Calculated properties

With DFT (PBEsol), we obtain for orthorhombic Rh₂Zr₃Cd (space group Fmmm) (on the lattice of Rh2CdIn3) a lowest optical-branch frequency at the BZ center (negative for an imaginary mode) of -85.50 cm^-1.
Calculations on CsRbTeF6 (space group P3) (-0.5% biaxial strain in the (0001) plane) with vdW-DF3-opt1 (remark: doubtful: it relaxed to a cell whose proportions differ from the given one's by over 8%) yield an energy relative to the unstrained structure of 0.021 meV atom⁻¹ and a ⟨σ∥⟩ (tension positive) of -0.074 GPa.
Calculations on cubic ordered Mg₀.₇₅Hg₀.₂₅O (space group P4̄3m) with DD-PBE0 yield a calculated band gap of 3.02 eV.
With hybrid DFT (HSE06), we obtain for orthorhombic Mo₂Sn₃Pb (space group Fmm2) an electronic DOS in a window of about ±0.4 eV centered on the Fermi energy of 0.306 states/eV per atom, a G_VRH of 90.44 GPa, a Hill Young's modulus EH of 219.8 GPa, a Γ-point frequency of the computational cell's topmost phonon branch of 223.4 cm^-1, an E_mix (ref. MoSn₂ and MoPb₂, both I4/mcm) of 10.01 meV atom⁻¹ and a Poisson's ratio (Voigt–Reuss–Hill average) of 0.215.
Calculations on orthorhombic ordered Si₀.₅Ge₀.₅ (space group Imm2) with DFT (PBEsol) (remark: doubtful: the gap is so narrow that the bands may be crossed or inverted) yield a calculated band gap of 0.10 eV. As measured, Si0.5Ge0.5 (alloy, amorphous) has an optical gap of 1.43 eV (film, hydrogenated a-Si,Ge:H, about 50 at.% Ge, magnetron sputtered, Tauc plot).
With hybrid DFT (HSE06), we obtain for tetragonal Ir₂AuZn₃ (space group P4/mmm) a formation energy of -0.27 eV/atom.
Calculations on rhombohedral Li₂B (space group R3̄m) (on the lattice of Mg2B) with r2SCAN+D3(BJ) yield a calculated band gap of 0.00 eV.
With DFT (r2SCAN), we obtain for BaCaCdP2 (space group Cmc21) a formation energy of -1.13 eV/atom.
Calculations on ilmenite-type ZnSiO₃ (at 2.5 GPa) with HISS yield a calculated minimum direct band gap of 7.566 eV.
Calculations on cubic CuAl₃ (space group Pm3̄n) with DFT (PBEsol) yield a calculated band gap of 0.00 eV.
With DFT (PBEsol), we obtain for tetragonal TiRuPtAl (space group P4mm) an electronic DOS in a window of about ±0.2 eV centered on the Fermi energy of 0.500 states/eV per atom, a Fermi velocity averaged over the Fermi surface of 3.082 10⁵ m/s, a G_VRH of 86.31 GPa, a Hill Young's modulus EH of 228.7 GPa, a C11 of 287.8 GPa and a C12 of 203.2 GPa.
With DFT (PBEsol), we obtain for tetragonal Sc₃Co₂Ga (space group P4/mmm) (-1.2% uniaxial strain along [001]) a magnetization M of 0.11 μB per atom.
With DFT (PBEsol), we obtain for orthorhombic Ba₂ZnO₃ (space group Immm) an atomic volume of 17.1 Å³ per atom. As measured, Ba2ZnO3 (C2/c) has a volume of 17.36 Å³/atom (diffraction).
With DFT (PBEsol), we obtain for Zn2TaN3 (space group Cmc21) (remark: without LO-TO splitting) a maximum zone-center phonon frequency (no LO-TO splitting) of 829 cm^-1.
Calculations on NbSi2 (space group Cmcm) with v2-sregTM yield an electronic DOS in a window of about ±0.2 eV centered on the Fermi energy of 0.412 states/eV per atom.
With DFT (LDA), we obtain for Ni2PdSn (space group P4/mmm) a formation energy of -0.31 eV/atom.
With hybrid DFT (HSE06), we obtain for CuSn2 (space group Fm-3m) (remark: without LO-TO splitting) a maximum zone-center phonon frequency (no LO-TO splitting) of 126 cm^-1.
Calculations on tetragonal Cs₂PtH₄ (space group I4/mmm) with DFT (PBEsol) yield a formation energy of -0.43 eV/atom.
Calculations on InAsO4 (space group Cmcm) with WC (remark: without LO-TO splitting) yield a maximum zone-center phonon frequency (no LO-TO splitting) of 817 cm^-1.
Calculations on trigonal KGeO₆I (space group P312) with hybrid DFT (HSE06) yield an atomic volume of 14.8 Å³ per atom.
With DFT (LDA), we obtain for C3GeSi10 (space group R3m) an electronic DOS in a window of about ±0.4 eV centered on the Fermi energy of 0.141 states/eV per atom.
With DFT (r2SCAN), we obtain for InCl (space group Cmcm) (+0.75% biaxial strain in the (001) plane) an atomic volume of 29.7 Å³ per atom. As measured, unstrained InCl (P213) has a volume of 29.56 Å³/atom (diffraction).
Calculations on NaLa2TaO6 (space group P21/c) (-2.4% biaxial strain in the (010) plane) with rev-vdW-DF2 yield a calculated band gap of 3.95 eV.
Calculations on MgCd2ZnO4 (space group R3m) with mBJ yield a calculated band gap of 1.76 eV.
Calculations on tetragonal ordered CdS₀.₅Se₀.₂₅Te₀.₂₅ (space group P4mm) with LAK yield an atomic volume of 25.0 Å³ per atom.
Calculations on monoclinic K₂LaBiS₄ (space group P2/m) with DFT (PBEsol) yield an atomic volume of 27.4 Å³ per atom.
Calculations on rhombohedral Ca₂Ir₃Si (space group R3̄m) with DFT (r2SCAN) yield a formation energy of -0.69 eV/atom.
Calculations on cubic Cs₂S (space group Fm3̄m) with hybrid DFT (HSE06) yield a formation energy of -1.08 eV/atom. Measurements on Cs2S (Pnma) find a formation enthalpy of -360 kJ/mol, or -1.24 eV/atom (298 K).
Calculations on tetragonal RuCu₃Al₄ (space group P4/mmm) with DFT (PBEsol) yield a formation energy of -0.36 eV/atom.
Calculations on ZrIr (space group Cmcm) with PET-OMat-S (machine-learned potential) yield an atomic volume of 17.9 Å³ per atom. Experiment gives ZrIr (Pm-3m) a volume of 18.26 Å³/atom (diffraction).
With WC, we obtain for rhombohedral AuGePSe (space group R3m) an electronic DOS in a window of about ±0.2 eV centered on the Fermi energy of 0.214 states/eV per atom and a Fermi velocity averaged over the Fermi surface of 4.507 10⁵ m/s.
Calculations on monoclinic MoRh (space group P2/m) with DFT (r2SCAN) yield a calculated density of 11.41 g cm⁻³, a mean nearest-neighbour distance of 2.700 Å, a lattice parameter a of 4.801 Å, a unit cell dimension b of 2.731 Å, a cell parameter along the c axis of 6.802 Å and a β (conventional cell) of 103.1 deg.